DFT results

BeCd2Se3 in P3m1
functional: r2SCAN meta-GGA
remark: without LO-TO splitting
top zone-centre optical mode: 547 1/cm

Ge2MoSi4Ti2 in C222
functional: MACE-MPA-0 (machine-learned potential)
remark: without LO-TO splitting
top zone-centre optical mode: 371 1/cm

HfInZnZr in P4mm, on the lattice of HfTiZnIn
functional: r2SCAN meta-GGA
remark: without LO-TO splitting
top zone-centre optical mode: 224 1/cm

AgLaSb2 in P4/nmm
functional: DFT (PBEsol)
remark: without LO-TO splitting
top zone-centre optical mode: 160 1/cm
measured: highest zone-centre phonon = 151 cm⁻¹ (single crystal, 295 K, Raman)

CaCd2O3 in P-3m1
functional: DFT (PBEsol)
remark: without LO-TO splitting
top zone-centre optical mode: 462 1/cm

TaB2 in P63/mmc
functional: DFT (PBEsol)
remark: without LO-TO splitting
top zone-centre optical mode: 893 1/cm

LuP2Ti2Zr in I4mm, +1.5% biaxial strain in the (001) plane
functional: DFT (PBEsol)
remark: without LO-TO splitting
top zone-centre optical mode: 340 1/cm

BiInSe2 in R3m
functional: r2SCAN meta-GGA
remark: without LO-TO splitting
top zone-centre optical mode: 158 1/cm

CGa2Mn2Y in P4/mmm, -3% uniaxial strain along [100], other dimensions held
functional: r2SCAN meta-GGA
remark: without LO-TO splitting
top zone-centre optical mode: 617 1/cm

Ga3Hf2Ir3Mg3Ti in Imm2, +2.4% biaxial strain in the (001) plane
functional: DFT (PBEsol)
remark: without LO-TO splitting
top zone-centre optical mode: 352 1/cm

Li5Pt in P-62m
functional: DFT (PBEsol)
remark: without LO-TO splitting
top zone-centre optical mode: 458 1/cm

NbSi6TaTi in P2
functional: DFT (PBEsol)
remark: without LO-TO splitting
top zone-centre optical mode: 412 1/cm